DFT results

In the lab, AlAs (F-43m) shows a band gap of 2.15 eV (zincblende, 300 K, indirect, excitonic gap, photoluminescence). According to HSE06@PBE, B3 AlAs has a calculated bandgap of 2.15 eV.
According to GFN1-xTB (tight binding), PbGeSi$_{10}$ (Cm) has a calculated bandgap of 0.00 eV.
At the HSE06@PBE level, CuAu-I Al$_{0.5}$Ga$_{0.5}$As shows a calculated bandgap of 1.57 eV.
At the GGA-PBEsol level, Cs$_2$ScAgCl$_6$ (P4/mmm) shows a calculated bandgap of 1.82 eV.
At the r2SCAN meta-GGA level, LiPdGaH$_6$ (P-31c) shows a calculated bandgap of 0.00 eV.
As measured, unstrained ZnS (β, F-43m) has a band gap of 3.54 eV (300 K). According to GGA-PBEsol, zincblende ZnS (F-43m) (under biaxial strain of +1% in the (001) plane) has a calculated bandgap of 2.00 eV.
According to vdW-DF-cx, Ca$_2$SnTiO$_6$ (P4/mmm) has a calculated bandgap of 1.84 eV.
According to HSE06@PBE, ordered Mg$_{1.5}$Zn$_{1.5}$Al$_2$N$_4$ (C2) (+1.5% axial strain in the [010] direction) has a calculated bandgap of 3.14 eV.
Measurements on unstrained RuGe (B20 cubic, P213) find a band gap of 0.15 eV (ceramic, electrical resistivity). At the GGA-PBE level, RuGe (P2$_1$3) (in the unit cell of RuSi) shows a calculated bandgap of 0.16 eV.
At the DFT-LDA level, ScIn$_2$Ga$_3$N$_6$ (P31m) (in the unit cell of ScIn$_2$Al$_3$N$_6$) shows a calculated bandgap of 1.66 eV.
Experimentally, SiO2 (phase not stated) at ambient pressure has a band gap of 9.0 eV (indirect). At the GGA-PBEsol level, SiO2 (Fd-3m) (at 3 GPa) shows a calculated bandgap of 5.55 eV.
According to GGA-PBE, CrGa$_4$ (C2/m) (under biaxial strain of -1% in the (001) plane) has a calculated bandgap of 0.00 eV.
According to GGA-PBEsol, Heusler MnPd2Al (Fm-3m) has a calculated bandgap of 0.00 eV.
As measured, ScNbO4 (monoclinic wolframite-type, P2/c) at ambient pressure has a band gap of 4.8 eV (powder, UV-vis diffuse reflectance). At the GW (G0W0 from PBE) level, ScNbO$_4$ (P-4m2) (at 9 GPa) (remark: doubtful: the step to a band edge, which was taken from another method's bands, may not hold here) shows a calculated bandgap of 2.99 eV.
At the GFN1-xTB (tight binding) level, ordered Sn$_{0.25}$Si$_{1.75}$GeC (P3m1) shows a calculated bandgap of 0.00 eV.
Experimentally, unstrained GeS (Pnma) has a band gap of 1.59 eV (single crystal, room-temperature absorption). At the GW (G0W0 from PBE) level, orthorhombic GeS (Pnma) (under biaxial strain of +2.4% in the (100) plane) shows a calculated bandgap of 1.75 eV.
At the GGA-PBE level, ordered HgS$_{0.25}$Se$_{0.25}$Te$_{0.5}$ (P4/mmm) shows a calculated bandgap of 0.00 eV.
At the GGA-PBEsol level, HfWZrC$_3$ (P-3m1) (at 15 GPa) shows a calculated bandgap of 0.00 eV.
According to HSEsol, In$_3$AlGa$_2$P$_3$As$_3$ (P31m) (under biaxial strain of -0.5% in the (0001) plane) has a calculated bandgap of 0.62 eV.
At the AM05 level, BaSrHfNbO$_6$ (P4/nmm) shows a calculated bandgap of 0.00 eV.
According to GGA-PBE, ordered Mg$_{0.25}$Cd$_{0.5}$Zn$_{0.25}$Te (Cm) (under biaxial strain of +2% in the (001) plane) has a calculated bandgap of 0.84 eV.
At the TASK level, Cs$_3$LuBr$_6$ (Fm-3m) shows a calculated bandgap of 6.58 eV.
According to HSE06 hybrid DFT, SnSi$_{11}$ (Pmm2) (remark: doubtful: the step to a band edge, which was taken from another method's bands, may not hold here) has a calculated bandgap of 0.79 eV.
At the HSE06 hybrid DFT level, a two-dimensional crystal of SbCl$_3$ shows a calculated bandgap of 3.68 eV.
According to PBE0@PBE, ordered Mg$_{0.5}$Cd$_{0.5}$S (P3m1) has a calculated bandgap of 3.57 eV.
According to DFT-LDA, ZrWSe$_5$ (I4mm) has a calculated bandgap of 0.00 eV.
According to HSE06@PBE, Zn$_2$AsI (R3m) (+2% biaxial strain parallel to (0001), zero out-of-plane strain) has a calculated bandgap of 1.12 eV.
At the GGA-PBE level, Ti$_4$Nb$_3$Al$_9$ (P4/mmm) (under biaxial strain of -3% in the (001) plane) shows a calculated bandgap of 0.00 eV.
According to PBE0@PBE, BaSrZr2O6 (Pmm2) has a calculated bandgap of 5.85 eV.
As measured, unstrained MgCl2 (R-3m) has a band gap of 9.2 eV. At the PBE+D3(BJ) level, α-MgCl$_2$ (under biaxial strain of +1% in the (0001) plane) shows a calculated bandgap of 5.44 eV.
According to HSE06@PBE, a sheet of WMoSe3Te has a calculated bandgap of 1.88 eV.
According to HSE06@PBE, BAlN2 (P-4m2) (-1.5% biaxial strain in the (001) plane, other dimensions held) has a calculated bandgap of 4.53 eV.